DFT results

CoPZr4 (P4/mcc) / PBE / net moment: 0.00 μB/atom
In4N3P (P-43m) / revTPSS / volume: 18.1 Å³/atom
CGeSn2 (Pmn2_1) / PET-OMAD-S (machine-learned potential) / volume: 21.2 Å³/atom
Co2Pd4Si3 (Amm2), ferromagnetic (010) planes stacked antiferromagnetically / PBEsol / density: 9.037 g/cm³ / mean distance to the nearest neighbour: 2.337 Å
Ag2NiPd (Pmmm), ferromagnetic (001) planes stacked antiferromagnetically / PBEsol (remark: doubtful: it includes the strain energy of another functional's geometry) / energy relative to the ferromagnetic start: -3.41 meV per Ni atom
MoS2Se2Ta (P3m1), (0001)-plane biaxial strain: -1.5% / PW91 / density of states within about 0.2 eV of the Fermi level: 0.430 states/eV per atom
Mo2GaC MAX phase (P63/mmc) / r2SCAN / lattice constant a: 3.063 Å / lattice constant c: 13.07 Å / density: 8.557 g/cm³ / mean distance to the nearest neighbour: 2.275 Å / shortest distance from Mo to its first shell of neighbours: 2.117 Å / longest distance from Mo to its first shell of neighbours: 2.117 Å; vs observed: a = 3.01, c = 13.18 Å (powder), density 8.79 g/cm³ (theoretical density from lattice parameters)
In3GaN4 (C2/m) / PBEsol / shortest distance from Ga to its first shell of neighbours: 2.114 Å / longest distance from Ga to its first shell of neighbours: 2.292 Å
rutile-type O2Ru / LDA / computed band gap: 0.00 eV; vs observed: band gap 0 eV (rutile, metallic, no gap)
C2VWZr (R3m), (0001)-plane biaxial strain: +1.2% / PET-OMat-S (machine-learned potential) / energy relative to the unstrained cell: 4.031 meV/atom / mean in-plane stress, positive in tension: 4.569 GPa
GeN2OSi (Cc), at 4 GPa / PET-OMat-S (machine-learned potential) / volume: 12.6 Å³/atom
1T-HfSe2, (0001)-plane biaxial strain: +0.75% / PBE+D3(BJ) / volume: 24.5 Å³/atom
NbPtS2Se2 (C2/m) / r²SCAN+rVV10 / density of states within about 0.2 eV of the Fermi level: 0.567 states/eV per atom
SnGeO4 (Cmmm), -3% biaxial strain in the (010) plane / rigid-ion Morse (force field) / energy relative to the unstrained cell: 42.76 meV/atom / mean in-plane stress, positive in tension: -22.89 GPa
hexagonal diamond Sn (P6_3/mmc) / MACE-MPA-0 (machine-learned potential) / lowest optical phonon at the zone centre (negative if imaginary): 38.46 cm⁻¹
zinc-blende CdTe (F-43m) / GW (G0W0@PBE) / computed smallest direct gap: 1.357 eV; vs observed: band gap 1.49 eV (300 K)
MoO5V, 2D sheet, uniaxial ΔL/L_0 = -2% along the in-plane direction orthogonal to a shortest lattice vector / HSE03 (remark: doubtful) / net moment: 0.14 μB/atom
GeP, 2D sheet, biaxial strain ε_∥ = +2.4% / PW91 / mean electron mass: 0.26 m_e
InO4P (P3_121), under +1.5% shear between [1-100] and [11-20] / r²SCAN+rVV10 / mean electron mass: 0.48 m_e
ordered SnS0.5Se1.5 (P-3m1), P-3m1 chemical order, 12% hetero-pairs / PET-MAD-S 1.6+D3(BJ) (machine-learned potential) / energy relative to the P3m1 order: 0.735 meV/atom
Co3Ni2Si10 (I4/mmm) / PET-OMat-S (machine-learned potential) / volume: 12.9 Å³/atom
MgO6Sn5 (Cm), [010] axis strained uniaxially by +1.6% / r2SCAN / volume: 17.6 Å³/atom
Cu2O (Pn-3m) / CHGNet 0.3.0 (machine-learned potential) / bulk modulus: 141 GPa; vs observed: bulk modulus 111.96 GPa (Cu2O type, adiabatic, Hill average from single-crystal elastic constants, ultrasonic pulse)
As3PPb2Zn2 (R3m) / PBE (remark: doubtful: it includes the strain energy of another functional's geometry) / energy of formation: 0.02 eV/atom
ordered Ga1.5Al0.5O3 (Cm), at 7.5 GPa / HSE06@PBE / computed smallest direct gap: 4.549 eV; vs observed: Ga1.5Al0.5O3 (alloy, monoclinic beta, C2/m): band gap 5.15 eV (film, XPS energy loss onset)
BiSbTe3, 2D sheet, biaxial strain ε_∥ = +0.5% / PBEsol (remark: without LO-TO splitting) / top optical phonon: 169 cm-1
C3Si5 (Pm) / LDA / density of states within about 0.2 eV of the Fermi level: 0.139 states/eV per atom
hcp Au (P6_3/mmc), under +3.6% shear between [1-100] and [0001] / MACE-MPA-0 (machine-learned potential) (remark: without LO-TO splitting) / top optical phonon: 131 cm-1
H2O4Te (P2_12_12_1), (001)-plane biaxial strain: -0.75% / r²SCAN+D3(BJ) (remark: doubtful) / hole mass (harmonic mean over directions): 5.364 m_e
trigonal Se (P3221), -1.2% biaxial strain in the (0001) plane / MACE-MPA-0+D3(BJ) (machine-learned potential) (remark: doubtful: it relaxed to a cell whose proportions differ from the given one's by over 8%) / energy relative to the unstrained cell: 0.599 meV/atom / mean in-plane stress, positive in tension: -0.280 GPa
MgSnZnO3 (P3m1) / PBEsol / volume: 14.2 Å³/atom
AlSn2 (I4/mmm) / r²SCAN+rVV10 / density of states within about 0.2 eV of the Fermi level: 0.531 states/eV per atom